Calculated properties

PET-OMat-S (machine-learned potential) gives Lu3SSc5 in P-62m a volume of 24.1 Å³/atom.
SevenNet-l3i5 (machine-learned potential) predicts that BiSSeTl in P4/mmm has an energy of formation of -0.24 eV/atom.
DFT-LDA gives AsGa3InP3 in Cm a calculated smallest direct gap of 0.581 eV.
Stillinger-Weber (force field) predicts that Cd3HgZn2Se6 in P3m1 has a bulk modulus of 58 GPa.
DFT (PBE) gives CaY in Pm-3m a lattice constant a of 4.148 Å, a density of 3.000 g/cm³, a mean distance to the nearest neighbour of 3.593 Å, a shortest distance from Ca to its first shell of neighbours of 3.593 Å and a longest distance from Ca to its first shell of neighbours of 3.593 Å.
DFT (PBEsol) predicts that HfS4Sn in Cmmm (-0.75% isotropic strain within the (001) plane) has a density of states within about 0.2 eV of the Fermi level of 0.079 states/eV per atom, an energy relative to the unstrained cell of 1.112 meV/atom and a mean in-plane stress, positive in tension of -0.967 GPa.
MACE-MPA-0 (machine-learned potential) predicts that rutile F2Mn in P4_2/mnm has a volume of 13.9 Å³/atom. As measured, it has a volume of 13.10 Å³/atom (diffraction).
SevenNet-l3i5 (machine-learned potential) predicts that SeSnTeZn in R3m (remark: doubtful: it relaxed to a cell whose proportions differ from the given one's by over 8%; without LO-TO splitting) has a top optical phonon of 187 cm-1.
HSE06@PBE predicts that β-N4Si3 (biaxially strained by -2.25% in the (10-10) plane, cell otherwise fixed) has a calculated smallest direct gap of 6.335 eV. Measurements on unstrained N4Si3 (c (cubic), Fd-3m) find a band gap of 4.8 eV.
DFT (PBEsol) gives Pt7PdGeSi7 in Pm (+0.75% uniaxial strain along [001]) a volume of 15.0 Å³/atom.
DFT (PBE) predicts that Hg4S7SeZn4 in P3m1 (-3% [0001] uniaxial strain) has a mean transverse strain of 0.973 %.
r²SCAN+rVV10 gives ilmenite-type MnO3Sn (at 7.5 gigapascals) a largest spin moment on one atom of 4.491 μB.
DFT (r2SCAN) predicts that As5In6Sb in P3m1 (uniaxially strained by -3% along [0001], zero transverse strain) has a mean distance to the nearest neighbour of 2.620 Å, a shortest distance from As to its first shell of neighbours of 2.592 Å and a longest distance from As to its first shell of neighbours of 2.646 Å.
DFT (PBEsol) predicts that AlAs5Ga3In in C2 (C2 configuration, 40% heteroatomic pairs) has an energy relative to the Imm2 order with 40% unlike pairs of -2.656 meV/atom.
DFT (PBE) predicts that Lu2NbO8Ta in P2 has a lattice constant a of 5.089 Å, a lattice constant b of 5.507 Å, a lattice constant c of 5.265 Å, a density of 8.504 g/cm³, a mean distance to the nearest neighbour of 1.975 Å and a β of the conventional cell of 95.76 °.
DFT (PBEsol) gives Hf3ZrO8 in P-42m (-1.2% biaxial strain in the (001) plane) a lattice constant a of 4.975 Å, a lattice constant c of 5.171 Å, a density of 9.791 g/cm³, a mean distance to the nearest neighbour of 2.046 Å, a shortest distance from Zr to its first shell of neighbours of 2.068 Å and a longest distance from Zr to its first shell of neighbours of 2.068 Å.
DFT (PBEsol) predicts that Ti2TaNi2PdGe3 in Amm2 has a lattice constant a of 3.709 Å, a lattice constant b of 10.73 Å, a lattice constant c of 6.424 Å, a density of 9.332 g/cm³, a mean distance to the nearest neighbour of 2.452 Å and a shortest distance from Ta to its first shell of neighbours of 2.579 Å.
GW (G0W0@LDA) predicts that Al3P2Sb in P3m1 has a calculated band gap of 0.67 eV.
r²SCAN+rVV10 gives CsFeS2 in Immm (+1.5% [010] uniaxial strain) (remark: doubtful) a mean electron mass of 4.65 m_e.
DFT (PBE) predicts that CaMoO6Pb2 in Fm-3m has a volume of 14.5 Å³/atom.
PET-OMat-S (machine-learned potential) predicts that CuIInP in I2_12_12_1 (-3% isotropic strain within the (100) plane) has a volume of 27.1 Å³/atom.
revTPSS gives O2Ti in Pnma (remark: doubtful: it includes the strain energy of another functional's geometry) an energy relative to the C2/m structure of 66.69 meV/atom.
DFT (PBE) predicts that LiO2V in I4_1/amd (-2.4% [110] uniaxial strain) has a lattice constant a of 5.765 Å, a lattice constant c of 8.406 Å, a density of 4.276 g/cm³, a mean distance to the nearest neighbour of 2.000 Å, a shortest distance from V to its first shell of neighbours of 1.995 Å and a longest distance from V to its first shell of neighbours of 2.059 Å. Experimentally, unstrained LiO2V (R-3m) has a density of 4.4 g/cm³.
DFT (PBEsol) gives O6SiTe2 in P2_1/c a mean electron mass of 0.97 m_e.